Calculations on PdNb6Ta (Pm-3, no. 200) with MACE-MPA-0 (machine-learned potential) (remark: without LO-TO splitting) yield a highest zone-center phonon frequency of 213 cm⁻¹.

Calculations on RhTiGe (P63/mmc, no. 194) with DFT-PBEsol (remark: without LO-TO splitting) yield a highest zone-center phonon frequency of 315 cm⁻¹.

Calculations on GaSnCsF6 (P1, no. 1) (uniaxially strained by -3.6% along [001], zero transverse strain) with DFT-PBEsol (remark: without LO-TO splitting) yield a highest zone-center phonon frequency of 533 cm⁻¹.

Calculations on AgAu (P-6m2, no. 187) with DFT-r2SCAN (remark: without LO-TO splitting) yield a highest zone-center phonon frequency of 136 cm⁻¹.

With DFT-r2SCAN, we obtain for infinite-layer CuSrO2 (P4/mmm, no. 123) ((001)-plane biaxial strain: +1.6%) (remark: without LO-TO splitting) a highest zone-center phonon frequency of 459 cm⁻¹. In the lab, unstrained CuSrO2 (Cmcm) shows a highest zone-centre phonon of 580 cm⁻¹ (single crystal, polarized far-infrared reflectivity fit).

With DFT-r2SCAN, we obtain for Ga2InSb3 (Pmm2, no. 25) (remark: without LO-TO splitting) a highest zone-center phonon frequency of 217 cm⁻¹.

Calculations on NiAs-type MgTe (P63/mmc) (+3% biaxial strain in the (11-20) plane) with DFT-PBEsol (remark: without LO-TO splitting) yield a highest zone-center phonon frequency of 290 cm⁻¹.

With DFT-r2SCAN, we obtain for AlY3N4 (R3m, no. 160) (using the In3AlN4 cell parameters) (remark: without LO-TO splitting) a highest zone-center phonon frequency of 870 cm⁻¹.

Calculations on PdTiZr (I4mm, no. 107) with PET-OMat-S (machine-learned potential) (remark: without LO-TO splitting) yield a highest zone-center phonon frequency of 249 cm⁻¹.

Calculations on ScAuAg (I4mm) (-1% uniaxial strain along [110]) with PET-MAD-S 1.6 (machine-learned potential) (remark: without LO-TO splitting) yield a highest zone-center phonon frequency of 218 cm⁻¹.

Calculations on MgCd2SeTe2 (Cm) with PET-MAD-S 1.6 (machine-learned potential) (remark: without LO-TO splitting) yield a highest zone-center phonon frequency of 275 cm⁻¹.

With MACE-MPA-0 (machine-learned potential), we obtain for SrCaCdAsSb (Cmc21) (+2% uniaxial strain along [100]) (remark: without LO-TO splitting) a highest zone-center phonon frequency of 199 cm⁻¹.

Calculations on HgCd2S2Se (R3m) (on the lattice of HgMg2S2Se) with DFT-r2SCAN (remark: without LO-TO splitting) yield a highest zone-center phonon frequency of 309 cm⁻¹.

Calculations on Pt2Ni2CuRu3 (Fmmm) (+2% biaxial strain in the (001) plane, other dimensions held) with DFT-PBEsol (remark: without LO-TO splitting) yield a highest zone-center phonon frequency of 242 cm⁻¹.

With DFT-PBEsol, we obtain for α-VSr2O4 (remark: without LO-TO splitting) a highest zone-center phonon frequency of 575 cm⁻¹. Experimentally, it has a highest zone-centre phonon of 605 cm⁻¹ (polycrystal, 280 K, Lorentz fit to infrared reflectivity).

With SevenNet-0 (machine-learned potential), we obtain for ScY2MgAs (P4/mmm, no. 123) (remark: without LO-TO splitting) a highest zone-center phonon frequency of 377 cm⁻¹.

With SevenNet-0 (machine-learned potential), we obtain for Nb2CSb MAX phase (P63/mmc) (remark: without LO-TO splitting) a highest zone-center phonon frequency of 498 cm⁻¹.

With MACE-MPA-0 (machine-learned potential), we obtain for Ga4NP2Sb (P3m1, no. 156) (+1% [1-100] uniaxial strain) (remark: without LO-TO splitting) a highest zone-center phonon frequency of 485 cm⁻¹.

Calculations on K6O2S (P-31m) with DFT-PBEsol (remark: without LO-TO splitting) yield a highest zone-center phonon frequency of 293 cm⁻¹.

Calculations on InTi3 (P4/mmm, no. 123) with DFT-PBEsol (remark: without LO-TO splitting) yield a highest zone-center phonon frequency of 251 cm⁻¹.

Calculations on Hg2Zn3CdS5Se (Cm, no. 8) ((001)-plane biaxial strain: +1.2%) with DFT-r2SCAN (remark: without LO-TO splitting) yield a highest zone-center phonon frequency of 314 cm⁻¹.

Calculations on YLaCd4 (F-43m, no. 216) with HSE03 (remark: without LO-TO splitting) yield a highest zone-center phonon frequency of 170 cm⁻¹.

With DFT-HSE06, we obtain for AlSb3Nb4O16 (P1, no. 1) (remark: doubtful: the cell isn't fully relaxed; without LO-TO splitting) a highest zone-center phonon frequency of 970 cm⁻¹.

Calculations on ThSi2-type yttrium disilicide (I41/amd, no. 141) with PET-OMat-S (machine-learned potential) (remark: without LO-TO splitting) yield a highest zone-center phonon frequency of 392 cm⁻¹.

Calculations on SnInCu2Ag2 (I4mm, no. 107) with DFT-HSE06 (remark: without LO-TO splitting) yield a highest zone-center phonon frequency of 164 cm⁻¹.

With SG4, we obtain for BaAs (P-6m2) (on the lattice of BaSb) (remark: without LO-TO splitting) a highest zone-center phonon frequency of 178 cm⁻¹.

Calculations on Y2AgAuTe (P-6m2) (at 1.5 GPa) with DFT-r2SCAN (remark: without LO-TO splitting) yield a highest zone-center phonon frequency of 201 cm⁻¹.

With DFT-r2SCAN, we obtain for L12 Fe3Ga (Pm-3m) (-1% biaxial strain in the (001) plane) (remark: without LO-TO splitting) a highest zone-center phonon frequency of 313 cm⁻¹.

Calculations on Ru5CoTa2 (I4/mmm, no. 139) (external pressure of 6 GPa) with DFT-PBEsol (remark: without LO-TO splitting) yield a highest zone-center phonon frequency of 269 cm⁻¹.

Calculations on B20 RuGe (P213, no. 198) with DFT-PBEsol (remark: without LO-TO splitting) yield a highest zone-center phonon frequency of 300 cm⁻¹.

Calculations on CdCuAgSiTe4 (I-4, no. 82) with DFT-PBEsol (remark: without LO-TO splitting) yield a highest zone-center phonon frequency of 343 cm⁻¹.

Calculations on BaY2O4 (Fd-3m) (+0.75% biaxial strain in the (110) plane) with DFT-PBEsol (remark: without LO-TO splitting) yield a highest zone-center phonon frequency of 551 cm⁻¹.